- PdNi₂ (space group #139), moments aligned ferromagnetically: DFT (PBEsol) computed band gap 0.00 eV
- BeZnSeTe (space group #156): PBE+D3(BJ) formation energy -0.50 eV/atom
- Cs2AgTaS4 (space group Fddd): r2SCAN meta-GGA lattice constant a 5.992 Å, lattice constant b 14.29 Å, lattice constant c 24.88 Å, density 4.256 g/cm³, mean distance to the nearest neighbour 2.648 Å [measured: a = 5.976, b = 14.098, c = 24.61 Å (diffraction, on the paper's own axes)]
- PbSiGe₂ (space group #115), P222 configuration: DFT (PBE) volume 27.1 Å³/atom
- BaCd₂CTe (space group #156): DFT (PBE) shear modulus (Hill average) 21.80 GPa, Young's modulus (Hill average) 56.28 GPa, elastic constant C11 66.85 GPa, elastic constant C12 33.20 GPa, elastic constant C13 30.17 GPa, elastic constant C33 84.50 GPa
- magnesium selenate (space group #63), using the MnSeO₄ cell parameters: BLYP computed band gap 3.09 eV
- Bi2CdS4 (space group I-42d), at 8 GPa: GLLB-SC computed smallest direct gap 2.074 eV
- thortveitite-type zinc pyrovanadate, under 6 GPa: rSCAN computed band gap 2.22 eV
- SiSSe (space group P1), on the lattice of GeSSe: HSE06@PBE computed band gap 3.61 eV
- tungsten(VI) sulfide (space group #130): DFT-LDA (remark: doubtful: it includes the strain energy of another functional's geometry) formation energy -0.40 eV/atom
- ordered W₀.₂₅Mo₀.₇₅N (space group #164), +2% biaxial (0001) strain at constant perpendicular cell length: DFT (PBE) density of states within about 0.2 eV of the Fermi level 0.402 states/eV per atom, energy relative to the unstrained cell 19.62 meV/atom, mean in-plane stress, positive in tension 14.74 GPa
- Sr₆Ru₂MnO₁₂ (space group #12): PBE+U largest spin moment on one atom 3.770 μB
- In2Al2N3Sb (space group P3m1), -1% biaxial strain in the (0001) plane: r2SCAN+D3(BJ) density of states within about 0.2 eV of the Fermi level 0.118 states/eV per atom, energy relative to the unstrained cell 3.154 meV/atom, mean in-plane stress, positive in tension -3.003 GPa
- cubic perovskite strontium ferrate(IV) (space group #221): DFT (PBE) (remark: doubtful: it includes the strain energy of another functional's geometry) formation energy -2.00 eV/atom
- PdRuSi (space group #189): PET-OMat-S (machine-learned potential) elastic constant C44 107.1 GPa, Poisson's ratio (Hill average) 0.378, longitudinal speed of sound in a polycrystal 5.431 km/s, transverse speed of sound in a polycrystal 2.404 km/s, elastic Debye temperature 333.8 K
- Zr₃Mn (space group #123): DFT (PBEsol) density of states within about 0.2 eV of the Fermi level 1.329 states/eV per atom, mean Fermi velocity 2.995 10⁵ m/s